DFT results

At the MS2 level, fluorite CdF2 shows a calculated Eg (direct) of 3.803 eV. Experiment gives CdF2 (Fm-3m) a smallest direct gap of 8.7 eV.